| formula | space group | system | theory | remark | result | experiment |
|---|---|---|---|---|---|---|
| ZnHf$_{2}$Si | P2$_{1}$/m, #11 | - | r2SCAN meta-GGA | - | lattice parameter along the a axis 5.325 Å; b-axis lattice constant 3.709 Å; c 7.593 Å; ρ 10.60 g/cm^3; mean nearest-neighbour distance 2.576 Å; cell angle beta (conventional cell) 109.9 ° | - |
| ordered YTe$_{0.5}$S$_{0.5}$ | R3m, #160 | selenium replacing tellurium, 1 in 13 | r2SCAN meta-GGA | - | lattice parameter along the a axis 4.022 Å; c 21.28 Å; avg. dopant–NN distance (6 neighbors) 3.043 Å; relative change in mean atomic volume -0.629 % | - |
| HfTiGe | P4/nmm | - | r2SCAN meta-GGA | - | lattice parameter along the a axis 3.796 Å; c 7.349 Å | - |
| GaPd$_{2}$Sr$_{2}$ | Fdd2, #43 | - | DFT (PBEsol) | - | lattice parameter along the a axis 10.13 Å; b-axis lattice constant 15.77 Å; c 5.893 Å; ρ 6.460 g/cm^3; mean nearest-neighbour distance 2.770 Å; shortest interatomic distance 2.534 Å | - |
| AlIn$_{4}$As$_{3}$Sb$_{2}$ | R3m, #160 | tellurium replacing antimony (next to 4 In), 1 in 8 | r2SCAN meta-GGA | - | lattice parameter along the a axis 4.397 Å; c 54.11 Å; avg. dopant–NN distance (4 neighbors) 2.903 Å; relative change in mean atomic volume 0.873 % | - |
| Ga$_{2}$InLa$_{4}$ | R-3m, #166 | - | r2SCAN meta-GGA | - | lattice parameter along the a axis 5.334 Å; c 25.98 Å | - |
| Ni$_{4}$Co | I4/m, #87 | - | r2SCAN meta-GGA | - | lattice parameter along the a axis 5.495 Å; c 3.493 Å; ρ 9.248 g/cm^3; mean nearest-neighbour distance 2.445 Å; shortest interatomic distance 2.444 Å | - |
| GaTiMg$_{2}$ | P4/mmm, #123 | scandium replacing titanium, 1 in 8 | r2SCAN meta-GGA | - | lattice parameter along the a axis 4.073 Å; c 4.347 Å; avg. dopant–NN distance (12 neighbors) 2.995 Å; relative change in mean atomic volume 1.394 % | - |
| Sr$_{3}$As$_{2}$ | Immm, #71 | - | HSE06 hybrid DFT | - | lattice parameter along the a axis 4.613 Å; b-axis lattice constant 6.000 Å; c 14.60 Å; ρ 3.392 g/cm^3; mean nearest-neighbour distance 3.107 Å; shortest interatomic distance 3.093 Å | - |
| AlIn$_{5}$As$_{2}$Sb$_{4}$ | Pm, #6 | - | r2SCAN meta-GGA | - | lattice parameter along the a axis 7.765 Å; b-axis lattice constant 4.486 Å; c 10.98 Å | - |
| Pd9Au2Zn | P4/mmm | Ag substituting for Pd (site 2 of 4), 1 in 36 | r2SCAN meta-GGA | - | lattice parameter along the a axis 3.957 Å; c 11.68 Å; avg. dopant–NN distance (12 neighbors) 2.819 Å; relative change in mean atomic volume 0.300 % | - |
| Al$_{2}$GaInO$_{6}$ | R3m, #160 | - | r2SCAN meta-GGA | - | lattice parameter along the a axis 3.156 Å; c 35.80 Å | - |
| Sc4GaN3 | P63/mmc | - | r2SCAN meta-GGA | - | lattice parameter along the a axis 3.200 Å; c 24.41 Å | - |
| scheelite WSrO$_{4}$ | I4$_{1}$/a, #88 | - | r2SCAN meta-GGA | - | lattice parameter along the a axis 5.445 Å; c 11.94 Å | a = 5.408 Å (X-ray powder diffraction) |
| SbGaSe$_{2}$Te | - | arsenic replacing selenium (2-fold site) in a sheet, 1 in 8 | DFT (PBEsol) | doubtful: the cells may differ in a second way, such as a distortion that only some of them made, so their differences needn't come from the stated change | lattice parameter along the a axis 3.837 Å; b-axis lattice constant 6.703 Å; z$_{max}$ − z$_{min}$ of the atomic positions 8.430 Å; per-atom area change ΔA/A$_{0}$ -5.431 % | - |
| Y2SbTe | P4/mmm | - | r2SCAN meta-GGA | - | lattice parameter along the a axis 4.373 Å; c 6.181 Å | - |
| FeNb$_{2}$ | I4/mcm, #140 | manganese replacing iron, 1 in 8 | r2SCAN meta-GGA | - | lattice parameter along the a axis 6.003 Å; c 5.189 Å; avg. dopant–NN distance (10 neighbors) 2.600 Å; relative change in mean atomic volume 0.265 % | - |
| Zn$_{2}$Mg$_{2}$SrGe$_{2}$ | R-3m, #166 | antimony replacing germanium, 1 in 8 | DFT (PBEsol) | - | lattice parameter along the a axis 4.466 Å; c 25.20 Å; avg. dopant–NN distance (10 neighbors) 3.107 Å; relative change in mean atomic volume 2.790 % | - |
| Ca2BN2F | Pnma | - | HSE06 hybrid DFT | - | lattice parameter along the a axis 9.167 Å; b-axis lattice constant 3.657 Å; c 9.991 Å | a = 9.182, b = 3.649, c = 9.966 Å (diffraction, on the paper's own axes) |
| cubic K$_{2}$SiH$_{6}$ | Fm-3m, #225 | - | r2SCAN meta-GGA | - | lattice parameter along the a axis 7.747 Å | a = 7.843 Å (powder X-ray diffraction) |
| NiRhCa$_{2}$Ge$_{2}$ | P-4m2, #115 | silver replacing rhodium, 1 in 4 | r2SCAN meta-GGA | - | lattice parameter along the a axis 4.227 Å; c 6.727 Å; avg. dopant–NN distance (4 neighbors) 2.578 Å; relative change in mean atomic volume 1.737 % | - |
| Ru$_{5}$CrSi$_{4}$ | P4/mmm, #123 | - | r2SCAN meta-GGA | not the ground state | lattice parameter along the a axis 2.914 Å; c 14.80 Å; ρ 8.848 g/cm^3; mean nearest-neighbour distance 2.506 Å; shortest interatomic distance 2.467 Å | - |
| Ga2Al3P3Sb2 | Cm | Bi substituting for Sb (site 2 of 2), 1 in 6 | r2SCAN meta-GGA | - | lattice parameter along the a axis 13.49 Å; b-axis lattice constant 4.062 Å; c 9.955 Å; avg. dopant–NN distance (4 neighbors) 2.673 Å; relative change in mean atomic volume 0.512 % | - |
| full-Heusler AlCo$_{2}$Mn | - | antimony replacing cobalt, 1 in 16 | DFT (PBEsol) | - | lattice parameter along the a axis 5.697 Å; avg. dopant–NN distance (8 neighbors) 2.603 Å; relative change in mean atomic volume 3.897 % | - |
| ZnLaSi | P-6m2, #187 | lithium replacing zinc, 1 in 8 | r2SCAN meta-GGA | - | lattice parameter along the a axis 4.232 Å; c 4.389 Å; avg. dopant–NN distance (3 neighbors) 2.463 Å; relative change in mean atomic volume 0.282 % | - |
| LiCa2NTe | P4/mmm | Co substituting for Li, 1 in 6 | r2SCAN meta-GGA | - | lattice parameter along the a axis 4.938 Å; c 4.164 Å; avg. dopant–NN distance (2 neighbors) 1.902 Å; relative change in mean atomic volume -0.499 % | - |
| D022 Al$_{3}$Ti | - | palladium replacing aluminum (site 2 of 2), 1 in 27 | r2SCAN meta-GGA | - | lattice parameter along the a axis 3.827 Å; c 8.542 Å; avg. dopant–NN distance (12 neighbors) 2.783 Å; relative change in mean atomic volume -0.047 % | - |
| Ni$_{2}$BaGe | R-3m, #166 | - | r2SCAN meta-GGA | - | lattice parameter along the a axis 4.129 Å; c 16.63 Å; ρ 6.643 g/cm^3; mean nearest-neighbour distance 2.579 Å; shortest interatomic distance 2.406 Å | - |
| Mo$_{3}$Ta$_{3}$CN$_{3}$ | P4mm, #99 | vanadium replacing molybdenum (next to 2 N), 1 in 12 | r2SCAN meta-GGA | - | lattice parameter along the a axis 3.045 Å; c 12.58 Å; avg. dopant–NN distance (2 neighbors) 2.112 Å; relative change in mean atomic volume -0.426 % | - |
| Heusler Co$_{2}$MnSi | - | palladium replacing silicon, 1 in 8 | r2SCAN meta-GGA | - | lattice parameter along the a axis 5.621 Å; avg. dopant–NN distance (8 neighbors) 2.492 Å; relative change in mean atomic volume 1.933 % | - |
| Ag$_{2}$ScNaCl$_{6}$ | R3, #146 | - | HSE06 hybrid DFT | - | lattice parameter along the a axis 6.833 Å; c 18.27 Å | - |
| Ag$_{5}$Au$_{7}$ | C2/m, #12 | - | r2SCAN meta-GGA | - | lattice parameter along the a axis 12.46 Å; b-axis lattice constant 4.146 Å; c 9.082 Å | - |